{"compound": "tetragonal MgZnO2", "space_group": "P-4m2", "method": "SCAN", "electron effective mass [m_e]": 0.29}
{"compound": "CaF2", "space_group": "Fm-3m", "system": "+0.5% uniaxial strain along [001]", "lab value": "unstrained CaF2 (Fm-3m): thermal conductivity 10 W/(m K) (295 K), thermal conductivity 10.1 W/(m K) (300 K), thermal conductivity 9.7 W/(m K) (295 K, two-strip method)", "method": "PET-MAD-S 1.6 (machine-learned potential)", "mean lattice thermal conductivity at 300 K [W/(m K)]": 8.550, "lattice thermal conductivity across the c axis at 300 K [W/(m K)]": 8.338, "lattice thermal conductivity along the c axis at 300 K [W/(m K)]": 8.973, "mean lattice thermal conductivity at 300 K with a single isotope of each element [W/(m K)]": 8.587}
{"compound": "B1 MgS", "lab value": "volume 17.61 Å³/atom (diffraction)", "method": "DFT-PBEsol", "volume [Å³/atom]": 17.3}
{"compound": "cubic AgCuPt", "space_group": "F-43m", "method": "DFT-r2SCAN", "resistivity at 300 K [μΩ cm]": 11.7}